Calculated properties

SevenNet-0 (machine-learned potential) run on AgCu2Pd3 (P-3m1, No. 164) finished: volume = 14.8 Å³/atom
BLYP run on BaCaNiO6Sb (F-43m, No. 216) finished: volume = 13.2 Å³/atom
r²SCAN+SOC run on AsCuLi2 (P6_3/mmc, No. 194) finished: volume = 14.8 Å³/atom
MS2 run on LiIrGa2 (Fm-3m) finished: volume = 13.6 Å³/atom [expt.: volume = 13.53 Å³/atom (diffraction)]
PBEsol+D3(BJ) run on BrClRb2 (P4/mmm, No. 123) finished: volume = 34.9 Å³/atom
MACE-MPA-0+D3(BJ) (machine-learned potential) run on Bi3O2S3 (I4/mmm, No. 139) finished: volume = 20.3 Å³/atom [expt.: volume = 20.31 Å³/atom (diffraction)]
r²SCAN+rVV10+SOC run on TaF4 (I4/mmm), -1% biaxial strain in the (001) plane finished: volume = 12.5 Å³/atom
r²SCAN+rVV10 run on C2InSTi4 (P-6m2, No. 187) finished: volume = 13.6 Å³/atom
r²SCAN+SOC run on CuW (P6_3/mmc, No. 194) finished: volume = 15.0 Å³/atom
hybrid DFT (HSE06) run on C6Ta5W (C222, No. 21) finished: volume = 13.6 Å³/atom
HSE03 run on CLu4S2 (Cmmm, No. 65) finished: volume = 20.8 Å³/atom
PET-OMAD-S (machine-learned potential) run on NaCl-type AsSn finished: volume = 23.3 Å³/atom
rVV10 run on AsBiTe (C2/m, No. 12), at 1 GPa finished: volume = 32.2 Å³/atom
r²SCAN+D3(BJ) run on GaN2Ti3 (P6_3/mmc, No. 194) finished: volume = 11.6 Å³/atom
SevenNet-l3i5 (machine-learned potential) run on V4WZr (F-43m, No. 216), at 3 GPa finished: volume = 15.2 Å³/atom
hybrid DFT (HSE06) run on PdZnAs (F-43m) finished: volume = 17.5 Å³/atom
DFT (r2SCAN) run on Ru2VZr (P4/mmm, No. 123) finished: volume = 15.4 Å³/atom
DFT (PBEsol) run on HfIr2Sc2 (P-3m1, No. 164), +2.25% uniaxial strain along [11-20] finished: volume = 19.4 Å³/atom
PET-OMAD-S (machine-learned potential) run on HfW3 (P4/mmm) finished: volume = 16.6 Å³/atom
PET-OMat-S (machine-learned potential) run on Mg5SSe4 (R3m, No. 160) finished: volume = 26.2 Å³/atom
BEEF-vdW run on AlCuNi (P4mm, No. 99) finished: volume = 12.5 Å³/atom
hybrid DFT (HSE06) run on Co2Cu2NiPt (P4/mmm, No. 123) (remark: doubtful) finished: volume = 12.9 Å³/atom
BEEF-vdW run on wurtzite MgO (P63mc) finished: volume = 12.2 Å³/atom [expt.: MgO (Fm-3m): volume = 9.34 Å³/atom (diffraction)]
DFT (PBEsol) run on Bi2In2O3S3 (P1, No. 1) finished: volume = 20.2 Å³/atom